Computed values

## La₃Zn₂Sn₂ (#71)
rev-vdW-DF2 results
density of states within about 0.4 eV of the Fermi level: 0.878 states/eV per atom

## SrKTlO₂ (#12)
HSE12 results
remark: doubtful: it includes the strain energy of another functional's geometry
energy of mixing from SrTl2O2 and SrK2O2 in the R-3m structure: -156.8 meV/atom

## AsSeCl (#156), at 3 GPa
LDA results
volume: 21.1 Å³ per atom

## HgMg2S2Se (R3m)
PBEsol results
elastic constant C13: 39.65 GPa
elastic constant C33: 77.87 GPa
elastic constant C44: 13.66 GPa
Poisson's ratio (Hill average): 0.369
longitudinal speed of sound in a polycrystal: 4.103 km/s
transverse speed of sound in a polycrystal: 1.868 km/s

## SrCaAg2 (Amm2)
SCAN results
density of states within about 0.2 eV of the Fermi level: 0.571 states/eV per atom
mean Fermi velocity: 5.498 10⁵ m/s

## Hg6S5Se (R3m)
PET-OMAD-S (machine-learned potential) results
shear modulus (Hill average): 13.39 GPa
Young's modulus (Hill average): 37.20 GPa
elastic constant C11: 75.83 GPa
elastic constant C12: 49.98 GPa
elastic constant C13: 41.59 GPa
elastic constant C33: 87.77 GPa

## HfV₂PtS₈ (#12)
r²SCAN results
density of states within about 0.4 eV of the Fermi level: 0.315 states/eV per atom
spin polarisation near the Fermi level: 72.80 %
shear modulus (Hill average): 28.97 GPa
Young's modulus (Hill average): 72.58 GPa
largest spin moment on one atom: 1.132 μB
Poisson's ratio (Hill average): 0.253

## W₆AlGe (#200)
r²SCAN results
lowest optical phonon at the zone centre (negative if imaginary): 113.6 cm⁻¹

## MgCd₂Zn₂O₅ (#44)
PBEsol results
mean electron effective mass: 0.12 electron masses

## CdMg₂SSe₂ (#44)
PET-MAD-S 1.6+D3(BJ) (machine-learned potential) results
volume: 25.4 Å³ per atom

## NaZn₂GaO₄ (#121), +2% biaxial strain in the (110) plane, other dimensions held
HSE12 results
calculated band gap: 3.72 eV

## ScInS₃ (#11)
PBEsol results
remark: doubtful: it relaxed to a cell whose proportions differ from the given one's by over 8%; without LO-TO splitting
highest zone-center phonon frequency: 350 cm⁻¹

## SrPdGa₃ (#107), on the lattice of SrPdAl3
PBEsol results
resistivity from phonons at 300 K (in the basal plane): 16.12 μΩ cm
resistivity from phonons at 300 K (along c): 20.66 μΩ cm
electron-phonon coupling constant λ: 0.501
electrons' mean free path at 300 K: 7.340 nm

## Rb₂SeCl₄IBr (#107), +0.75% shear strain between [100] and [001]
HSE06 results
calculated band gap: 2.38 eV

## CaNb₂Ir₂ (#139)
r²SCAN results
resistivity times mean free path, ρλ (along c): 13.36 10⁻¹⁶ Ω m²

## Li₂SrTiO₄ (#121)
rigid-ion Morse (force field) results
bulk modulus: 82 GPa

## TiAuZnGa (#47)
r²SCAN results
electron-phonon coupling constant λ: 0.309
electrons' mean free path at 300 K: 7.629 nm

## Y₆Zn₃AlGa₂ (#71)
vdW-DF-cx results
density of states within about 0.4 eV of the Fermi level: 0.643 states/eV per atom

## TaTiSi4 (Amm2)
r²SCAN results
density: 6.534 g/cm³
mean distance to the nearest neighbour: 2.503 Å
lattice constant a: 3.577 Å
lattice constant b: 3.533 Å
lattice constant c: 13.72 Å
mean distance from the Ta site to its 10 nearest neighbours: 2.706 Å

## Ti₃RuCN₃ (#160)
PBEsol results
formation energy: -1.20 eV per atom

## Ti₂MoNi (#123)
r²SCAN results
volume: 14.6 Å³ per atom

## Rb2YScSe4 (P2/m)
PBEsol results
static dielectric constant: 14.3

## Ta₄Mo₅ (#164)
HISS results
calculated band gap: 0.00 eV

## Cu₂ZnSnS₃Se (#1), +2% uniaxial strain along [010], other dimensions held
PET-OMAD-S+D3(BJ) (machine-learned potential) results
energy relative to the unstrained cell: 2.369 meV/atom
uniaxial stress, positive in tension: 1.929 GPa

## Ba₂ZrPbO₆ (#87)
PBEsol results
density: 7.401 g/cm³
mean distance to the nearest neighbour: 2.229 Å
lattice constant a: 5.943 Å
lattice constant c: 8.500 Å
mean distance from the Pb site to its 6 nearest neighbours: 2.168 Å

## CuH₂N (#113)
LDA results
remark: doubtful: it relaxed to a cell whose proportions differ from the given one's by over 8%
lowest optical phonon at the zone centre (negative if imaginary): -247.9 cm⁻¹

## RbLuO₂ (#194)
r²SCAN+D3(BJ)-ATM results
formation energy: -3.00 eV per atom

## InGaP₂ (#115), 3 + 3 superlattice
GFN1-xTB (tight binding) results
volume: 24.1 Å³ per atom

## tetragonal ZrO₂, +1.5% shear strain between [100] and [001]
r²SCAN results
remark: without LO-TO splitting
highest zone-center phonon frequency: 648 cm⁻¹
observed: unstrained ZrO2 (tetragonal, P42/nmc): highest zone-centre phonon = 648 cm⁻¹ (powder, Raman spectroscopy)

## Au₃BiSe₄ (#121)
SevenNet-0 (machine-learned potential) results
remark: doubtful: it relaxed to a cell whose proportions differ from the given one's by over 8%
formation energy: -0.11 eV per atom

## HfTa3Ga2N2 (P3m1)
r²SCAN+rVV10 results
density of states within about 0.2 eV of the Fermi level: 0.346 states/eV per atom

## CrP₂ (#187)
PET-OMat-S+D3(BJ) (machine-learned potential) results
volume: 13.7 Å³ per atom